With r2SCAN meta-GGA, we obtain for trigonal Al2Tl2SSe3 (P3m1) (-1% biaxial strain in the (0001) plane) a lattice constant a of 3.687 Å, a lattice constant c of 15.46 Å, a density of 6.674 g/cm³, a mean distance to the nearest neighbour of 2.710 Å, a shortest distance from Se to its first shell of neighbours of 2.551 Å and a longest distance from Se to its first shell of neighbours of 2.561 Å.
With PET-MAD-S 1.6 (machine-learned potential), we obtain for monoclinic InGa2AlN2Sb2 (Pm) a lowest optical phonon at the zone centre (negative if imaginary) of 42.12 cm⁻¹.
With r2SCAN meta-GGA, we obtain for rhombohedral MgTiN2 (magnesium titanium nitride) (R-3m) (+3% biaxial strain in the (0001) plane, other dimensions held) an energy relative to the unstrained cell of 30.45 meV/atom and a mean in-plane stress, positive in tension of 16.00 GPa.
With SevenNet-l3i5 (machine-learned potential), we obtain for monoclinic Ba2Ag2S2Se (C2/m) (+3% biaxial strain in the (001) plane) a lowest optical phonon at the zone centre (negative if imaginary) of 43.29 cm⁻¹.
With PET-OMat-S (machine-learned potential), we obtain for tetragonal LaNiGe (lanthanum nickel germanide) (P4/nmm) (remark: without LO-TO splitting) a highest zone-center phonon frequency of 196 cm⁻¹.
With PET-OMat-S (machine-learned potential), we obtain for inverse Heusler Mn2CoSi (F-43m) a formation energy of -0.41 eV per atom.
With r2SCAN+rVV10, we obtain for hexagonal SrPd2Ga3 intermetallic (P6/mmm) a density of states within about 0.2 eV of the Fermi level of 0.523 states/eV per atom.
With PBEsol on HSE06 bands+SOC, we obtain for monoclinic zirconium trisulphide (P2_1/m) an electron mobility at 300 K (mean over directions) of 51.70 cm²/(V s), an electron mobility at 300 K (along the stress) of 51.22 cm²/(V s), an electron mobility at 300 K (across the stress, on average) of 51.94 cm²/(V s), a hole mobility at 300 K (mean over directions) of 31.97 cm²/(V s), a hole mobility at 300 K (along the stress) of 19.30 cm²/(V s) and a hole mobility at 300 K (across the stress, on average) of 38.30 cm²/(V s). Measurements on it find an electron mobility of 10.3 cm²/(V s) (2.3e+16 carriers per cm³, 289 K, Hall mobility, Hall effect).
Calculations on cubic CuPbBi intermetallic (F-43m) (at 3 GPa) with r2SCAN meta-GGA yield a lowest optical phonon at the zone centre (negative if imaginary) of 68.70 cm⁻¹.
Calculations on B2 CoHf with optPBE-vdW (remark: not the ground state) yield a volume of 15.7 Å³ per atom. As measured, CoHf (Pm-3m) has a volume of 15.84 Å³/atom (diffraction).
Calculations on tetragonal CdPt5Sb (cadmium platinum antimonide) (P4/mmm) with GGA-PBEsol yield a volume of 17.1 Å³ per atom.
With r2SCAN meta-GGA, we obtain for tetragonal NaTaN2 (sodium tantalum nitride) (I-42d) a calculated band gap of 3.07 eV.